First-principles data

[DFT-LDA] tin lead chloride SnPbCl4 in P-1, #2: average electron effective mass = 0.67 m₀
[evGW0@r²SCAN] Na2AgBi intermetallic in Cmcm, #63: calculated Eg = 0.7 eV
[HISS] MnCo4Ga3 in R-3m, -3.6% biaxial strain in the (0001) plane, other dimensions held (remark: doubtful): strain energy Es = 30.36 meV/atom, direction-averaged in-plane stress σip (positive for tension) = -11.19 GPa
[HSE06 hybrid DFT] silver thallium selenide AgTlSe in Pnma, #62: longest Ag bond length in the first coordination shell = 3.014 angstrom
[r2SCAN meta-GGA] silver gallium oxide AgGaO2 in I-42d, #122, +1.2% uniaxial strain parallel to [110]: V/N = 14 Å³ per atom [measured: unstrained AgGaO2 (Pna21): volume 13.59 Å³/atom (293 K, diffraction)]
[HSE06 hybrid DFT] lithium cadmium aluminum telluride LiCdAlTe3 in Cm, #8: calculated smallest valence-to-conduction band gap at the same k-point = 2.181 eV
[DFT (PBEsol)] Pb3Zn2SeTe4 in R3m, #160: V/N = 28 Å³ per atom
[N12-SX] mercury lead sulfide HgPb3S4 in P-43m, #215: average electron effective mass = 0.26 m₀
[optPBE-vdW] calcium nickel tin oxide CaNi2Sn2O7 in I4/mmm, #139 (remark: not the ground state): calculated Eg = 0.0 eV
[EAM (force field)] PtAgCu6 in P4/mmm: bulk modulus B0 = 96 GPa
[OFR2] ordered Y2Mg0.5Zn0.5 in P4/mmm, #123: V/N = 27 Å³ per atom
[DFT-LDA] rubidium palladium oxide Rb2PdO2 in Immm, #71 (remark: without LO-TO splitting): highest phonon wavenumber at q = 0 (without LO–TO splitting) = 526 cm-1
[r2SCAN meta-GGA] ordered Si0.5Sn0.5 in P-6m2, #187, (0001) in-plane biaxial strain of -1%: (0001) out-of-plane strain = 0.323 %
[N12] Cs3RbC4N4 in Fmm2: heat of formation = -0.3 eV atom⁻¹
[r2SCAN meta-GGA] GaIn3As3Sb in Cm (remark: doubtful: the gap is so narrow that the bands may be crossed or inverted): calculated smallest valence-to-conduction band gap at the same k-point = 0.110 eV
[r²SCAN+D3(BJ)] As2SSe2 in R-3m, #166, (0001) in-plane biaxial strain of -0.75%: V/N = 22 Å³ per atom
[HSE06 hybrid DFT] Ga2PN in P4/mmm, #123: V/N = 13 Å³ per atom
[r2SCAN meta-GGA] calcium palladium phosphide CaPd2P2 in P4/mmm, #123: heat of formation = -0.9 eV atom⁻¹
[r²SCAN+D3(BJ)] ordered Sb2STe0.5Se1.5 in Pm, #6: average electron effective mass = 0.16 m₀
[r2SCAN meta-GGA] BaMgAsF in P4/nmm: V/N = 23 Å³ per atom
[r2SCAN meta-GGA] VCo3Al2 intermetallic in P4/mmm, #123: magnetization M = 0.4 Bohr magnetons per atom
[r2SCAN meta-GGA] ordered Zn0.5Cd0.5SnPAs in C2, #5, uniaxial strain ∥ [001]: +3%, transverse dimensions constant: strain energy Es = 6.304 meV/atom, longitudinal stress in uniaxial tension (+) or compression (−) = 2.621 GPa
[DFT (PBEsol)] Fe5Al4Si in P4/mmm, -1.5% biaxial strain in the (110) plane: a = 2.805 angstrom, c = 13.96 angstrom, crystal density = 6.281 g cm⁻³, average distance from each atom to its closest neighbor = 2.393 angstrom, minimum first-shell distance around Fe = 2.342 angstrom, longest Fe bond length in the first coordination shell = 2.865 angstrom
[RPA@r²SCAN] sodium calcium lanthanum fluoride NaCaLaF6 in P3, #143: heat of formation = -4.0 eV atom⁻¹
[SG4] ZrPtGeSi in Pmn21, #31: V/N = 16 Å³ per atom
[EAM (force field)] Ta4Ni3 intermetallic in P6/mmm, #191: minimum optical phonon frequency ω_min at the Γ point (imaginary modes negative) = 70.90 cm-1
[DFT (PBEsol)] Ga2Al3N3P2 in R3m, #160 (remark: without LO-TO splitting): highest phonon wavenumber at q = 0 (without LO–TO splitting) = 690 cm-1
[DFT (PBEsol)] Ni3Ga2Al intermetallic in P-3m1, #164: ρab (phonon-limited, 300 K) = 8.730 μΩ cm, phonon resistivity ρph parallel to c at T = 300 K = 8.993 μΩ cm, electron-phonon coupling strength λ = 0.397, average distance an electron travels between collisions at 300 K = 11.21 nm
[r²SCAN+rVV10] TiSTe in P-3m1, -3% biaxial strain in the (0001) plane (remark: without LO-TO splitting): highest phonon wavenumber at q = 0 (without LO–TO splitting) = 391 cm-1
[DFT (PBEsol)] Ru2Co2Ni in P2/m: enthalpy of mixing ΔH_mix from the R-3m end members Ru2Co3 and Ru2Ni3 = 1.187 meV/atom, Poisson's ratio (Hill) = 0.288, longitudinal wave speed cL in a polycrystal = 6.380 km s⁻¹, transverse elastic wave velocity in the polycrystal = 3.479 km s⁻¹, Debye characteristic temperature from elastic data = 506.9 K
[revTPSS] hafnium niobium vanadium nitride Hf2NbVN2 in Pm, #6: density of electronic states g(E) within roughly 0.2 eV on either side of the Fermi level = 0.388 states/eV per atom
[TM] TiGe in P63/mmc: V/N = 18 Å³ per atom